First-principles data

compound	symmetry	system	theory	remark	volume [Å³ per atom]	observed
Cd<sub>2</sub>Zn<sub>2</sub>S<sub>3</sub>Se	P3m1	-	LDA	-	21.8	-
HgMg<sub>2</sub>S<sub>2</sub>Se	R3m	-	r²SCAN	-	24.8	-
Zr<sub>5</sub>Te<sub>4</sub>	I4/m	-1.6% isotropic strain within the (001) plane	GGA-PBEsol	-	23.9	unstrained Zr5Te4 (I4/m): volume 24.74 Å³/atom (293 K, diffraction)
Sn<sub>5</sub>S<sub>2</sub>Se<sub>2</sub>Te	R3m	-	r²SCAN	-	27.6	-
ZrTiCo<sub>2</sub>	Fm-3m	-1.6% isotropic strain within the (111) plane	r²SCAN	-	14.7	-
ε-tellurium tetraiodide	-	-1.2% isotropic strain within the (001) plane	r2SCAN+D3(BJ)	-	42.0	-
LiO<sub>2</sub> (lithium superoxide)	P4<sub>2</sub>/mnm	-	r²SCAN	-	9.5	LiO2 (Fm-3m): volume 8.59 Å³/atom (diffraction)
E-phase TiNiSi	-	+2% [100] uniaxial strain	CHGNet 0.3.0 (machine-learned potential)	-	13.3	unstrained TiNiSi (Pnma): volume 13.19 Å³/atom (diffraction)
BaInSn<sub>4</sub>	Immm	-	MACE-MPA-0 (machine-learned potential)	-	31.2	-
CdBAsO<sub>5</sub>	P3<sub>1</sub>21	-	HSE06	-	11.3	-
Ba3ZrTi2O9	Cmmm	at 6 GPa	rigid-ion Morse (force field)	-	13.0	-
Rb<sub>2</sub>TlAlCl<sub>6</sub>	P4/mmm	-	rev-vdW-DF2	-	31.5	-
CrVO4-type indium vanadate	-	-	PET-OMat-S (machine-learned potential)	-	14.4	volume 13.53 Å³/atom (diffraction)
B2 WMo	Pm-3m	-	TPSS	-	15.7	-
Mg<sub>4</sub>Hg<sub>2</sub>STe<sub>5</sub>	P3m1	pressure: 2 GPa	PET-MAD-S 1.6 (machine-learned potential)	-	24.9	-
Zr<sub>6</sub>Ge<sub>2</sub>N	P-31m	-	OFR2	-	20.1	-
Cu<sub>3</sub>TeF<sub>8</sub>	C222	-	GGA-PBEsol	-	15.1	-
Pd2Au3In3	P-62m	-	r²SCAN	-	18.5	-
Mg<sub>2</sub>CdHg<sub>2</sub>Te<sub>5</sub>	C222	-	GGA-PBEsol	-	34.0	-
SnSi<sub>4</sub>Ge<sub>4</sub>C	Cm	+0.75% isotropic strain within the (100) plane	GGA-PBEsol	-	20.0	-
BeCN<sub>2</sub>	I-42d	+0.75% isotropic strain within the (001) plane	mBEEF	-	9.7	-
HfZr<sub>2</sub>PdNi<sub>3</sub>P<sub>4</sub>	Pm	-	SevenNet-l3i5 (machine-learned potential)	-	15.3	-
L10 FeNi	P4/mmm	-2.4% uniaxial strain along [001]	EAM (force field)	-	10.3	unstrained FeNi (P4/mmm): volume 11.49 Å³/atom (diffraction)
VNi<sub>2</sub>Zn<sub>3</sub>	P4/mmm	-	r²SCAN	-	12.2	-
Co5SnAs2	Immm	-	r²SCAN	-	13.3	-
TlCoCrO<sub>6</sub>	P312	-	GGA-PBEsol	-	10.8	-
LiP<sub>3</sub>O<sub>8</sub>	C2/m	-	AM05	doubtful: it relaxed to a cell whose proportions differ from the given one's by over 8%	12.2	-
Ti2V2Si4As3P	I4mm	-	GGA-PBEsol	-	14.4	-
LaTiP2	R-3m	-	GGA-PBEsol	-	19.9	-
Hf<sub>6</sub>SnBi<sub>2</sub>	P-62m	-	r2SCAN+SOC	-	22.7	-
Ba<sub>4</sub>BiTe<sub>2</sub>I	I4/mmm	-	LDA	-	41.4	-
Ga<sub>5</sub>N<sub>2</sub>As<sub>2</sub>Sb	R3m	-	GGA-PBEsol	-	19.0	-